Computed values

With DFT (r2SCAN), we obtain for trigonal Al₂As₃Ga (P3m1) (ε_biax = +1.2% in the (0001) plane) a volume of 23.3 Å³/atom.
With PET-MAD-S 1.6 (machine-learned potential), we obtain for BaAg2Pd (Cmcm) (-0.8% biaxial strain in the (100) plane) a volume of 24.5 Å³/atom.
With DFT (PBEsol), we obtain for monoclinic CuNbO₃ (C2/m) (+1.5% strain applied along the [100] axis) a volume of 13.9 Å³/atom. Experimentally, unstrained CuNbO3 (C2/m) has a volume of 13.54 Å³/atom (diffraction).
With hybrid DFT (HSE06), we obtain for CaCrBr6 (R-3) a volume of 29.2 Å³/atom.
Calculations on tetragonal In₃Ti₄V (I4/mmm) (+1% strain applied along the [100] axis) with r2SCAN+SOC yield a volume of 17.9 Å³/atom.
With SevenNet-0 (machine-learned potential), we obtain for tetragonal Ba₂GaNi₄Zn₃ (P-4m2) a volume of 19.3 Å³/atom.
Calculations on monoclinic C₅STi₆ (C2/m) with GFN1-xTB (tight binding) yield a volume of 10.7 Å³/atom.
With PET-OMAD-S (machine-learned potential), we obtain for tetragonal CaCu₄Mg₂Sr (P4/mmm) a volume of 19.2 Å³/atom.
Calculations on MnFe8Ni3 (Pmmm) with MEAM (force field) yield a volume of 11.7 Å³/atom.
With SevenNet-0 (machine-learned potential), we obtain for CoCu8 (I4/mmm) a volume of 11.7 Å³/atom.
Calculations on orthorhombic Ir₄ScTi₂V₂Y (C222) with DFT (r2SCAN) yield a volume of 18.1 Å³/atom.
With r2SCAN+D3(BJ), we obtain for triclinic C₁₆H₁₁ClO (P1) (ε_biax = +1% in the (001) plane) a volume of 10.0 Å³/atom. In the lab, unstrained C16H11ClO (P1) shows a volume of 10.22 Å³/atom (100 K, diffraction).
With DFT (r2SCAN), we obtain for hexagonal HLaS (P-6m2) (at a pressure of 3 GPa) a volume of 17.7 Å³/atom.
Calculations on trigonal NbPt₄Se₈Te₂ (P3m1) (ε_biax = +0.8% in the (0001) plane) with r2SCAN+D3(BJ) yield a volume of 22.4 Å³/atom.
Calculations on KLaO2 (P63/mmc) with DFT (r2SCAN) yield a volume of 18.6 Å³/atom. As measured, KLaO2 (R-3m) has a volume of 18.49 Å³/atom (diffraction).
With DFT (PBEsol), we obtain for WCoRu3 (Cm) (+1% uniaxial strain along [001]) a volume of 13.2 Å³/atom.
With rVV10, we obtain for monoclinic C₄H₇BrINS₂ (Cc) (at a pressure of 3 GPa) a volume of 12.2 Å³/atom. Experimentally, C4H7BrINS2 (Cc) at ambient pressure has a volume of 14.56 Å³/atom (293 K, diffraction).
Calculations on triclinic Ir₈S₇Te₅ (P1) (ε_biax = -1.2% in the (001) plane) with PET-MAD-S 1.6 (machine-learned potential) yield a volume of 18.6 Å³/atom.
With DFT (PBEsol), we obtain for trigonal Co₂La₆Pd (P-31m) a volume of 30.2 Å³/atom.
With optB88-vdW, we obtain for cubic Ni₄SnU (F-43m) (remark: doubtful) a volume of 14.6 Å³/atom.
With PET-OMAD-S (machine-learned potential), we obtain for tetragonal BiFNiPb (P4/nmm) (+0.75% strain applied along the [001] axis) a volume of 20.1 Å³/atom.
Calculations on monoclinic AgCu₂O₁₀S₂ (C2/m) (-2% strain applied along the [010] axis) with DFT (r2SCAN) yield a volume of 11.9 Å³/atom.
Calculations on ZnMn2TiO6 (R3) (+0.75% biaxial strain in the (0001) plane) with DFT (PBEsol) yield a volume of 10.0 Å³/atom.
Calculations on trigonal AgCrI₆Rb₂ (P-3m1) (ferromagnetic (10-10) planes stacked antiferromagnetically) with DFT (PBEsol) yield a volume of 37.8 Å³/atom.